Calculated properties

Crystal	Symmetry	System	Method	Remark	Result	experiment
BaSrHf2O6	Fm-3m	-	PW91	doubtful: the cell's symmetry or starting geometry may have kept it from a lower structure	hole mass (harmonic mean over directions) 1.245 m_e	-
Na3AgO	Pm-3m	-2.4% biaxial strain in the (001) plane	MACE-MPA-0 (machine-learned potential)	-	energy relative to the unstrained cell 4.904 meV/atom; mean in-plane stress, positive in tension -1.598 GPa	-
ε-Ag3Sn	-	-	PBEsol	-	density of states within about 0.2 eV of the Fermi level 0.261 states/eV per atom	-
Sr3GeSe4	Pm-3m	-	PBEsol	-	calculated band gap 1.0 eV	-
MoSeTe	-	free-standing 2D crystal	r2SCAN	-	electron affinity 3.9 eV	-
Si2CGe	I-42d	biaxially strained by +0.75% in the (100) plane	PET-OMat-S (machine-learned potential)	-	lowest optical phonon at the zone centre (negative if imaginary) 148.3 cm⁻¹	-
Mo2SSe3	-	free-standing 2D crystal, uniaxial strain εxx = +1.5%, x ∥ shortest lattice vector	LAK	doubtful	ionization potential 5.5 eV	-
Cd3HgS2Se2	Pmm2	biaxially strained by -1.5% in the (100) plane	PBE+D3(BJ)	-	hole mass (harmonic mean over directions) 0.155 m_e; energy relative to the unstrained cell 2.857 meV/atom; mean in-plane stress, positive in tension -1.107 GPa	-
MgHg3S2Se2	Cm	-	PET-OMAD-S (machine-learned potential)	without LO-TO splitting	highest zone-center phonon 334 cm-1	-
CaAl2ZrO6	P4/mmm	-	MACE-MPA-0+D3(BJ) (machine-learned potential)	-	volume 10 Å³/atom	-
AgBiPCl	Pmn21	-	PBE	-	calculated smallest direct gap 0.710 eV	-
BN (boron nitride)	Fmm2	biaxially strained by +1.5% in the (010) plane	r2SCAN+rVV10	without LO-TO splitting	highest zone-center phonon 1282 cm-1	unstrained BN (hexagonal, P63/mmc): highest zone-centre phonon = 1370 cm⁻¹ (Lorentz oscillator parameters from literature infrared data)
fluorite-type CoSi2	Fm-3m	-3% uniaxial strain along [111]	PET-MAD-S 1.6 (machine-learned potential)	-	energy relative to the unstrained cell 8.579 meV/atom; uniaxial stress, positive in tension -7.580 GPa	-
LaYIn2O6	P4/mmm	-	r2SCAN	-	density 6.598 g/cm³; mean distance to the nearest neighbour 2.221 Å; lattice constant a 4.115 Å; lattice constant c 8.227 Å; mean distance from the In site to its 6 nearest neighbours 2.057 Å	-
ZrNbMo2N4	P2/m	biaxially strained by +1.5% in the (001) plane	PBEsol	-	lattice constant a 5.099 Å; lattice constant b 2.942 Å; lattice constant c 5.725 Å; density 8.354 g/cm³; mean distance to the nearest neighbour 2.195 Å; shortest distance from N to its first shell of neighbours 2.164 Å	-
V3Al	Pm-3n	-	PBEsol	-	magnetic moment 0.1 μB/atom	-